{"formula": "HgAuSc", "sg": "P4/mmm", "xc": "optB88-vdW", "electronic density of states near the Fermi level (within about 0.2 eV) [states/eV per atom]": 0.509}
{"formula": "Au₃Ta", "sg": "Pmmn", "xc": "DFT-HSE06", "heat of formation [eV per atom]": 0.00}
{"formula": "strontium indate", "sg": "Ama2", "xc": "DFT-HSE06", "volume [A^3/atom]": 17.8, "experimental value": "SrIn2O4 (Pnma): volume = 13.10 Å³/atom (diffraction)"}
{"formula": "iron platinum", "sg": "R3̄m", "xc": "DFT (LDA)", "electronic density of states near the Fermi level (within about 0.2 eV) [states/eV per atom]": 0.802, "avg. Fermi velocity v_F [10⁵ m/s]": 4.324, "spin polarization P close to the Fermi level [%]": -32.26, "largest atomic spin magnetic moment [Bohr magnetons]": 2.682, "MAE (positive for easy axis) [meV per atom]": 0.367, "magnetocrystalline anisotropy energy per unit volume (positive values favor an easy axis) [MJ/m³]": 4.478, "experimental value": "FePt (CuAuI type, P4/mmm): ordered moment = 2.8 μB (for Fe, 300 K, atomically ordered); FePt (L1_0, P4/mmm): magnetic anisotropy constant = 7 MJ/m³ (K1)"}
{"formula": "Sn₃Al₃Rh₄Ir₂", "sg": "Pmmm", "xc": "PET-OMat-S (machine-learned potential)", "volume [A^3/atom]": 15.6}
{"formula": "Au5Si", "sg": "Amm2", "xc": "DFT-PBEsol", "calculated VBM–CBM gap [eV]": 0.00}
{"formula": "tetragonal SRO", "sg": "I4/mcm", "xc": "DFT-r2SCAN", "volume [A^3/atom]": 12.2, "experimental value": "SrRuO3 (Pnma): volume = 12.08 Å³/atom (diffraction)"}
{"formula": "CuAg₉", "sg": "P4/m", "xc": "PET-OMAD-S (machine-learned potential)", "heat of formation [eV per atom]": 0.03}
{"formula": "Al₂Te₂S₃", "sg": "C2/m", "case": "same cell size and shape as Ga₂Te₂S₃", "xc": "r2SCAN+rVV10", "remark": "doubtful", "electron effective mass m* [m₀]": 0.56}
{"formula": "SnRaCl₆", "sg": "R3̄", "xc": "DFT-r2SCAN", "heat of formation [eV per atom]": -1.80}
{"formula": "Ga₂Au₂Ce", "sg": "I4/mmm", "case": "same cell size and shape as CeAu₂Si₂", "xc": "DFT (LDA)", "remark": "doubtful", "net magnetization [μ_B/atom]": 0.10}
{"formula": "Sc₂MgSiO₆", "sg": "R3̄", "xc": "r2SCAN+rVV10", "remark": "doubtful", "m_h* (harmonic average over directions) [m₀]": 1.094}
{"formula": "AlCd₂AgS₄", "sg": "Aem2", "xc": "DFT-HSE06", "volume [A^3/atom]": 23.4}
{"formula": "KAlO2", "sg": "Pbca", "case": "-0.8% biaxial strain in the (001) plane", "xc": "DFT-HSE06", "calculated VBM–CBM gap [eV]": 5.94}
{"formula": "Ti2Fe3Co2", "sg": "Cm", "xc": "DFT-r2SCAN", "remark": "doubtful", "electronic density of states near the Fermi level (within about 0.2 eV) [states/eV per atom]": 0.568, "spin polarization P close to the Fermi level [%]": -15.91, "largest atomic spin magnetic moment [Bohr magnetons]": 2.782}
{"formula": "Al7P4Sb3", "sg": "R3", "case": "-1% biaxial strain in the (11-20) plane", "xc": "DFT-PBEsol", "remark": "doubtful", "electron effective mass m* [m₀]": 0.31}